{"formula": "KLi2VSe4", "sg": "I-42m", "xc": "PBEsol+DMFT", "largest lasting magnetic moment of any d shell in the paramagnetic regime [μ_B]": 0.000, "largest instantaneous d-shell magnetic moment [μ_B]": 1.715}
{"formula": "CaZr2Pd2", "sg": "I4/mmm", "xc": "HSE06 hybrid DFT", "remark": "without LO-TO splitting", "highest Γ-point phonon frequency [1/cm]": 212}
{"formula": "AgZn2Al", "sg": "I-4m2", "xc": "PET-OMat-S (machine-learned potential)", "formation energy per atom [eV per atom]": 0.00}
{"formula": "NaSnBr3", "sg": "Cmc21", "case": "under biaxial strain of +1.5% in the (010) plane, other dimensions fixed", "xc": "r2SCAN+rVV10", "lowest zone-center optical phonon frequency (negative if imaginary) [1/cm]": 26.38}
{"formula": "Ta2ZrWC2", "sg": "P3m1", "xc": "r2SCAN meta-GGA", "remark": "doubtful", "electron-phonon resistivity at 300 K [μΩ-cm]": 39.4}
{"formula": "In4Al3P6As", "sg": "Cm", "xc": "DFT-LDA", "remark": "doubtful: it includes the strain energy of another functional's geometry", "formation energy per atom [eV per atom]": -0.36}
{"formula": "V2MoO8", "sg": "Cmm2", "case": "under biaxial strain of +2% in the (001) plane, other dimensions fixed", "xc": "r2SCAN meta-GGA", "remark": "without LO-TO splitting", "highest Γ-point phonon frequency [1/cm]": 999}
{"formula": "Ag2ZnSiS4", "sg": "Pmn21", "xc": "SCAN+rVV10", "average electron effective mass [m₀]": 0.22}
{"formula": "LaOsH6", "sg": "R-3m", "xc": "MACE-MPA-0 (machine-learned potential)", "remark": "doubtful: it relaxed to a cell whose proportions differ from the given one's by over 8%", "formation energy per atom [eV per atom]": -0.32}
{"formula": "NiCu4Sn", "sg": "F-43m", "xc": "GGA-PBEsol", "DOS near EF (about ±0.2 eV) [states/eV per atom]": 0.583}
{"formula": "YWN3", "sg": "Ama2", "xc": "DD-RSH-CAM", "calculated energy gap [eV]": 2.84}
{"formula": "Al4N3P", "sg": "Cm", "xc": "DFT-LDA", "lowest zone-center optical phonon frequency (negative if imaginary) [1/cm]": 142.8}
{"formula": "anti-CdI2-type Ti2O", "xc": "r2SCAN+SOC", "DOS near EF (about ±0.2 eV) [states/eV per atom]": 0.324, "Fermi velocity averaged over the Fermi surface [10⁵ m/s]": 4.199}
{"formula": "RbPbIrH6", "sg": "F-43m", "xc": "LC-ωPBE", "remark": "doubtful: the cell is unstable against strain in DFT", "single-crystal elastic constant C11 [GPa]": 64.29, "single-crystal elastic constant C12 [GPa]": 27.41, "single-crystal elastic constant C44 [GPa]": -100.8}
{"formula": "Ag2HgSiS4", "sg": "I-42m", "xc": "optPBE-vdW", "formation energy per atom [eV per atom]": -0.39}
{"formula": "Li2PdSb", "sg": "F-43m", "xc": "r2SCAN meta-GGA", "density [g/cc]": 6.299, "average nearest-neighbor distance [Å]": 2.747, "unit-cell parameter a [Å]": 6.343, "average nearest-neighbor distance at the 8-coordinate Pd site [Å]": 2.747}
{"formula": "AlB4N3P2", "sg": "R3m", "xc": "HSE06 hybrid DFT", "calculated energy gap [eV]": 1.32}
{"formula": "InAlBP3", "sg": "Cm", "case": "[010] axis strained uniaxially by -1.2%", "xc": "HSE06 hybrid DFT", "calculated energy gap [eV]": 1.24}
{"formula": "NaCdAs", "sg": "P-6m2", "measured": "NaCdAs (Pnma): volume = 22.71 Å³/atom (diffraction)", "xc": "DFT-LDA", "cell volume per atom [A^3/atom]": 24.7}
{"formula": "InGaI6", "sg": "C2", "case": "cell parameters taken from InGaAt6", "xc": "r2SCAN+D3(BJ)", "remark": "without LO-TO splitting", "highest Γ-point phonon frequency [1/cm]": 170}
{"formula": "TiTa2NbC4", "sg": "P4/mmm", "xc": "SevenNet-l3i5 (machine-learned potential)", "formation energy per atom [eV per atom]": -0.70}
{"formula": "In5P2As3", "sg": "I-4m2", "measured": "In5P2As3 (alloy, F-43m): band gap = 0.79 eV (film, 77 K, photoluminescence)", "xc": "HSE06 hybrid DFT", "calculated smallest valence-to-conduction band gap at the same k-point [eV]": 0.738}
{"formula": "Ta3Si4", "sg": "I4/mmm", "xc": "r2SCAN meta-GGA", "cell volume per atom [A^3/atom]": 15.1}
{"formula": "Ti2Li", "sg": "I4/mmm", "case": "cell parameters taken from Ti2Ag", "xc": "rVV10", "DOS near EF (about ±0.2 eV) [states/eV per atom]": 0.823, "Fermi velocity averaged over the Fermi surface [10⁵ m/s]": 2.876}